DFT results

## In3Ga2As3Sb2 (space group I-4m2), -1.6% strain applied along the [100] axis
HSE results
theoretical VBM–CBM gap: 0.2 eV

## AgTi7 (space group Fm-3m)
GGA-PBEsol results
theoretical VBM–CBM gap: 0.0 eV

## NbCo2Ir (space group Fm-3m), on the lattice of NbCo2Al
LDA results
theoretical VBM–CBM gap: 0.0 eV

## W3S2Se4 (space group P3m1), +0.5% strain applied along the [11-20] axis
r2SCAN+D3(BJ) results
hole effective mass mh* harmonically averaged over directions: 0.838 m0
energy relative to the unstrained structure: 0.293 meV atom⁻¹
σ (uniaxial, tension positive): 1.003 GPa

## GeSi5 (space group P-3m1), -2% strain applied along the [0001] axis
CHGNet 0.3.0 (machine-learned potential) results
average volume per atom: 21 Å3/atom

## Pd2CuSn (space group P4/mmm), 6 GPa
SevenNet-l3i5 (machine-learned potential) results
frequency of the lowest Γ-point optical mode (negative values denote imaginary frequencies): 87.85 cm^-1

## Li3LuAs2 (space group P-3m1)
r²SCAN results
average volume per atom: 17 Å3/atom

## CdGa2AsPO7 (space group R3)
TM results
remark: doubtful
hole effective mass mh* harmonically averaged over directions: 6.257 m0

## C6H4BrNO (space group P21)
rVV10 results
bulk modulus: 11 GPa

## CdAlNO (space group Pmc21)
HSE results
effective mass of electrons: 0.25 m0

## CdZn3S4 (space group P-4m2)
LDA results
theoretical VBM–CBM gap: 1.5 eV
lab value: Cd0.25Zn0.75S (alloy, P63mc): band gap = 3.2 eV (film, optical absorption)

## VCuSn2 (space group P4/mmm)
optB88-vdW results
remark: not the ground state; doubtful
bulk modulus: 98 GPa